First-principles data

Q: What does MS0 give for the Pd-Au compound Pd3Au4 [Immm]?
A: The theoretical Eg is 0.0 eV.

Task: estimate the BLYP result for neutral Ba_{i} in barium iridium platinum oxide (BaIrPtO6) [P312] (27-atom cell, from the pure elements) (remark: doubtful: it includes the strain energy of another functional's geometry).
Answer: formation energy E_f -3.0 eV

Experiment gives Mo2C (phase not stated) a work function of 4.74 eV.
Q: What does r²SCAN give for the (010) surface of Mo2C [Pnnm] (10.4 Å film)?
A: The WF is 3.7 eV.

Q: What does ωB97X give for magnesium cadmium zinc telluride (Mg2CdZnTe4) [R3m]?
A: The theoretical largest gap near EF is 6.281 eV and the theoretical occupied-unoccupied gap is 6.281 eV.

Task: estimate the r²SCAN result for Zn_{Fe} in magnesium iron phosphide (Mg2Fe3P) [R-3m] (1 in 12) (remark: not the ground state).
Answer: a-axis length 4.980 Å, c 11.51 Å, mean dopant-site bond length (CN = 12) 2.710 Å and atomic volume change ΔΩ/Ω0 2.592 %

Task: estimate the r²SCAN+SOC result for a neutral Ge-on-Si antisite (site 3 of 8) in GeSi8C [Cm] (60-atom cell, from the pure elements) (remark: doubtful: it includes the strain energy of another functional's geometry).
Answer: formation energy E_f 0.1 eV

Q: What does GGA-PBEsol give for Pd substituting for Ir in IrCoNi2Al4 [R-3m] (1 in 4) (remark: doubtful: two programs disagree under PBEsol)?
A: The total magnetization of the cell is 2.388 μ_B.

Q: What does PET-OMat-S (machine-learned potential) give for the Ni-In-Bi compound Ni3InBi [P-6m2]?
A: The lowest zone-center optical phonon frequency (negative if imaginary) is 67.28 cm-1.

Q: What does r²SCAN give for Ag_{Mn} (next to 4 Al and 4 Mn) in Mn-Co-Al compound Mn2CoAl [F-43m] (25% Ag)?
A: The a-axis length is 6.019 Å, the mean dopant-site bond length (CN = 8) is 2.628 Å and the atomic volume change ΔΩ/Ω0 is 5.813 %.

Task: estimate the sX-LDA result for SrMg2Sb2O8 [P-3].
Answer: theoretical Eg 3.9 eV

Q: What does PBEsol+SOC give for neutral H_{i} in TiSiO4 [F-43m] (24-atom cell)?
A: The total magnetization of the cell is 1 μ_B, the largest local spin magnetic moment μ_spin is 0.367 μ_B and the highest atom-resolved orbital moment mL in absolute value is 0.000 μ_B.

Q: What does HSE12s give for a 2D sheet of Hf3Ti2Se8Te2?
A: The E_vac − E_VBM is 5.2 eV.

Experiment gives undoped Bi2Se2Te (alloy, R-3m) a band gap of 0.25 eV (ARPES at 10-80 K).
Q: What does HSE06+D3(BJ) give for Si_{Te} in skippenite (Bi2Se2Te) [R-3m] (1 in 7)?
A: The theoretical largest gap near EF is 1.032 eV.

Task: estimate the HSE result for neutral v_{Mg} (next to 2 Ag, 5 La, 4 Mg and 1 Rh) in Mg-La-Rh-Ag compound Mg4La2RhAg [Amm2] (32-atom cell).
Answer: density of electronic states g(E) within roughly 0.4 eV on either side of the Fermi level 0.537 states/eV per atom

Q: What does TM give for a (11-20) slab of Ba-Mg-Cu compound BaMgCu2 [R-3m] (6.8 Å film) (remark: doubtful)?
A: The density of electronic states g(E) within roughly 0.2 eV on either side of the Fermi level is 0.524 states/eV per atom.

Q: What does r²SCAN give for tantalum niobium germanide (TaNb4Ge3) [C2/c]?
A: The density of electronic states g(E) within roughly 0.4 eV on either side of the Fermi level is 0.510 states/eV per atom.

Q: What does r²SCAN+D3(BJ)-ATM give for yttrium scandium aluminum oxide (YScAl2O6) [Pmn2_1]?
A: The volume is 10 Å³ per atom.

Task: estimate the MACE-MPA-0 (machine-learned potential) result for a (010) slab of scandium cobalt phosphide (ScCoP) [Pnma] (5.6 Å film).
Answer: surface energy γ 2.0 J/m^2

Q: What does GGA-PBEsol give for a (10-11) slab of Ca-Pd-Au compound Ca4Pd2Au [R-3m] (12.7 Å film)?
A: The WF is 2.7 eV.

Q: What does HSE give for AgZnCdAlS4 [I-4]?
A: The reciprocal of the direction-averaged inverse hole effective mass is 0.706 m_e and the enthalpy of mixing ΔH_mix from the I-42m end members AgZn2AlS4 and AgCd2AlS4 is -1.803 meV per atom.

Task: estimate the r²SCAN+rVV10 result for a (101) slab of yttrium rhodium aluminum germanide (Y2RhAl4Ge2) [I4/mmm] (8.1 Å film).
Answer: density of electronic states g(E) within roughly 0.2 eV on either side of the Fermi level 0.566 states/eV per atom

Task: estimate the SevenNet-0 (machine-learned potential) result for cobalt vanadium sulfide (CoVS3) [P2_1/m].
Answer: formation energy from the elements -0.7 eV per atom

Task: estimate the HSE result for a (010) slab of Sr-Pd-Au-In compound Sr2PdAuIn4 [Amm2] (11.4 Å film).
Answer: WF 3.5 eV

Q: What does HSE give for the Ba-Cu-Zn compound Ba2CuZn [P6_3/mmc] (remark: doubtful: it includes the strain energy of another functional's geometry)?
A: The formation energy from the elements is -0.1 eV per atom.